Computed values

Within DD-RSH-CAM, BeZnS2 (Pmn21) is found to have a theoretical electronic band gap of 4.52 eV.
Within DFT-HSE06, La2Au3Ag (Pmm2) is found to have a theoretical electronic band gap of 0.00 eV.
Within WC, ZrSiC2 (Cm) is found to have a theoretical electronic band gap of 0.22 eV.
Within DFT-HSE06, Co2FeGa (P4/mmm) (on the lattice of Co2FeAl) is found to have a theoretical electronic band gap of 0.00 eV. Experiment gives unstrained Co2FeGa (Fm-3m) a band gap of 0 eV (metallic, no gap).
Within DFT-HSE06, TlMgYCl6 (P312) is found to have a theoretical electronic band gap of 5.72 eV.
Sr2IrZn (Amm2) was studied in DFT (LDA), where its theoretical electronic band gap equals 0.00 eV.
Within vdW-DF3-opt2, TiV3 (P4/nmm) is found to have a theoretical electronic band gap of 0.00 eV.
Within HSE06+D3(BJ), PtNiSe4 (P2/m) (using the PtNiS4 cell parameters) is found to have a theoretical electronic band gap of 0.00 eV.
Ti4Ni4In2BiSb (I-4) (-1.5% isotropic strain within the (001) plane) was studied in SOGGA11, where its theoretical electronic band gap equals 0.37 eV.
Within PBEsol+SOC, NiCo2Cd3 (P4/mmm) is found to have a theoretical electronic band gap of 0.00 eV.
Ti3CN2 (Cm) was studied in DFT-PBEsol, where its theoretical electronic band gap equals 0.00 eV.
B2NP (P-4m2) was studied in HSE03, where its theoretical electronic band gap equals 1.15 eV.
Within DD-r²SCANH, wurtzite BeO is found to have a theoretical electronic band gap of 11.51 eV. Experiment gives it a band gap of 10.4 eV.
Within DSH, Mg3ZnO2S2 (C2) is found to have a theoretical electronic band gap of 4.42 eV.
Within HSE12, KRhSe2 (R3m) (+3% isotropic strain within the (0001) plane) is found to have a theoretical electronic band gap of 1.87 eV.
Within DFT-HSE06, TiSiO4 (I-4m2) is found to have a theoretical electronic band gap of 3.63 eV.